DFT results

formula; symmetry; system; theory; remark; result
Bi1 Li1 Mg7 O16 Sn3; P2; -; DFT-r2SCAN; -; average volume per atom 11.6 Å³ per atom
Hf10Ge7 (hafnium germanide); P-31m; (2-1-12)-oriented surface; DFT-r2SCAN; -; WF 3.99 eV
Ti-Pd-Au compound Ti6PdAu; P4/mmm; -; DFT-r2SCAN; -; net magnetic moment μ 0.00 μ_B/atom
V-Os compound V4Os; P42/m; -; DFT-r2SCAN; -; calculated energy gap 0.00 eV
Lu2MgZrN4 (lutetium magnesium zirconium nitride); I4/mmm; -; DFT-r2SCAN; -; "calculated density 8.70 g/cm^3; decomposition energy ΔEd (compound minus competing phases) 23 meV/atom; cohesive energy 6.22 eV per atom"
Sc-Ti-Al compound Sc2Ti19Al39; Pmmm; -; DFT-r2SCAN; -; "G-modulus 85 GPa; Young's modulus 203 GPa"
Ti24N31; C2/m; -; DFT-r2SCAN; -; bulk modulus B0 166 GPa
La8Sc8SbAsSe12S8Br2; P1; -; G0W0 with spin-orbit coupling; -; calculated energy gap 2.15 eV
Tc-Ir compound TcIr3; Pm-3m; -; DFT-r2SCAN; -; ΔEf -0.14 eV per atom
YSc3Zr10O26 (yttrium scandium zirconium oxide); P-1; -; r²SCAN+rVV10; -; "G-modulus 101 GPa; Young's modulus 263 GPa"
Ge1 O3 Sr4; Cmcm; -; DFT-r2SCAN; -; bulk modulus B0 66 GPa
YRhWO6 (yttrium rhodium tungsten oxide); Pna21; -; DFT-r2SCAN; -; bulk modulus B0 181 GPa
Li2BiTaO6; R3; -; r²SCAN+rVV10; -; ΔEf -2.17 eV per atom
AgTi3Se6 (silver titanium selenide); P-31m; -; DFT-r2SCAN; the magnetic order is undecided; "maximum atomic magnetic moment μ_max 0.24 μ_B; magnetization 0.00 T; ferromagnetic stabilization energy relative to the lowest competing magnetic order -1 meV per magnetic atom"
Bi1 Gd1 Ge26 Si26; R3m; -; HSEsol; -; ΔEf 0.05 eV per atom
Mn2 O5 Te1; P-1; -; r²SCAN+U+rVV10; -; bulk modulus B0 59 GPa
CaBe2N2 (calcium beryllium nitride); I4/mcm; -; DFT-r2SCAN; -; "calculated density 2.73 g/cm^3; decomposition energy ΔEd (compound minus competing phases) -92 meV/atom; cohesive energy 5.13 eV per atom"
B3 C3 Li1 Mg1; R-3c; -; DFT-HSE06; -; calculated energy gap 1.37 eV
double perovskite La2MgSnO6; -; -; a hybrid's calculation of manganese's light (HSE06 ΔSCF on r²SCAN+U's structure, scaled to measurement); -; Mn²⁺ emission energy 1.68 eV
Fe-Ni-Ga compound FeNiGa; F-43m; -; DFT-r2SCAN; -; "calculated density 7.29 g/cm^3; decomposition energy ΔEd (compound minus competing phases) 229 meV/atom; cohesive energy 4.10 eV per atom; DOS at the Fermi level 0.20 per eV per atom"
Hf5Sn2B8; P-6m2; -; DFT-r2SCAN; -; "calculated density 10.80 g/cm^3; decomposition energy ΔEd (compound minus competing phases) 33 meV/atom; cohesive energy 6.73 eV per atom; DOS at the Fermi level 0.12 per eV per atom"
Zr2NbGe2; Cmmm; -; DFT-r2SCAN; -; bulk modulus B0 143 GPa
Nd8 Ni8 Sb8 Sr3 Te3; Imm2; -; r²SCAN+rVV10; -; "calculated density 7.12 g/cm^3; decomposition energy ΔEd (compound minus competing phases) 54 meV/atom"
NaMo3Se3; P63/m; -; r²SCAN+rVV10; -; net magnetic moment μ 0.00 μ_B/atom
Cu2 Ga2 Mo1 O16 W3; Pc; -; DFT-HSE06; -; net magnetic moment μ 0.00 μ_B/atom
Cd4 S1 Te3; I-42m; (102)-oriented surface; DFT-r2SCAN; -; ionisation energy 5.65 eV
Al2 As2 Te1 Zn1; Pca21; -; a search for surface states (r²SCAN); -; "calculated extension of empty surface states into the gap from the conduction band edge 0.00 eV; calculated extent of occupied surface states into the band gap 0.00 eV; calculated portion of the bandgap spanned by surface states 0.00 eV"
Yb2Ta7C8; P-3m1; -; DFT-r2SCAN; -; ΔEf -0.62 eV per atom
Cd4 Se3 Te1; I-42m; -; DFT-HSE06; -; "calculated direct band gap 1.42 eV; calculated density 5.55 g/cm^3"
ZnBe4Te5; Cmc21; interstitial H; r²SCAN, against HSE06's band edges; -; "donor ionization energy 2.07 eV; acceptor energy level EA measured from the top of the valence band 0.71 eV; deepest defect level measured from the nearest band edge 0.71 eV; ΔE_form(H_i, q = +1) at the VBM 1.50 eV"
Cu5 Li1 P2 S8; Pm; -; DFT-r2SCAN; -; "calculated density 3.82 g/cm^3; decomposition energy ΔEd (compound minus competing phases) 3 meV/atom; cohesive energy 3.71 eV per atom"
Al1 As1 S3; C2/m; -; the study of doping limits (r²SCAN+rVV10, against HSE06's band edges); -; p-type pinning energy relative to the VBM 0.44 eV